Calculated properties

tetragonal Sr4GeSe5 (I4); r2SCAN+rVV10 (remark: without LO-TO splitting); ω_max(Γ): 190 cm^-1
beta-WCl6; r2SCAN+rVV10 (remark: without LO-TO splitting); ω_max(Γ): 410 cm^-1 [expt.: WCl6 (R-3): highest zone-centre phonon 409 cm⁻¹ (powder, 295 K, FT-Raman)]
hexagonal BaMnS3 (P63/mmc); DFT-r2SCAN (remark: has imaginary modes; without LO-TO splitting); ω_max(Γ): 358 cm^-1
SrLaZnRuO6 (Pc); DFT-r2SCAN (remark: without LO-TO splitting); ω_max(Γ): 711 cm^-1
rhombohedral TlFe3(SO4)2(OH)6 (R-3m); r2SCAN+U (remark: without LO-TO splitting); ω_max(Γ): 3624 cm^-1
BaSrHfZrO6 (F-43m); DFT-r2SCAN (remark: has imaginary modes; without LO-TO splitting); ω_max(Γ): 836 cm^-1
monoclinic SrSnS2 (Cm); r2SCAN+rVV10 (remark: has imaginary modes; without LO-TO splitting); ω_max(Γ): 220 cm^-1
Ba4ZrO6 (R-3c); DFT-r2SCAN (remark: without LO-TO splitting); ω_max(Γ): 572 cm^-1
Cs3CoBr5 (I4/mcm); r2SCAN+U+rVV10 (remark: without LO-TO splitting); ω_max(Γ): 246 cm^-1
trigonal LaGeSbO6 (P312); DFT-r2SCAN (remark: without LO-TO splitting); ω_max(Γ): 704 cm^-1
trigonal AlGeP (P3m1); DFT-r2SCAN (remark: without LO-TO splitting); ω_max(Γ): 440 cm^-1
Ba2Ta2O7 (C2/m); DFT-r2SCAN (remark: without LO-TO splitting); ω_max(Γ): 924 cm^-1
tetragonal NbVO5 (P4/nmm); DFT-r2SCAN (remark: has imaginary modes; without LO-TO splitting); ω_max(Γ): 992 cm^-1
YWN3 (Cmcm); DFT-r2SCAN (remark: without LO-TO splitting); ω_max(Γ): 967 cm^-1
monoclinic Ba2GeO2S2 (P21/m); DFT-r2SCAN (remark: without LO-TO splitting); ω_max(Γ): 700 cm^-1
Bi2MgPtO6 (P21/c); DFT-r2SCAN (remark: without LO-TO splitting); ω_max(Γ): 639 cm^-1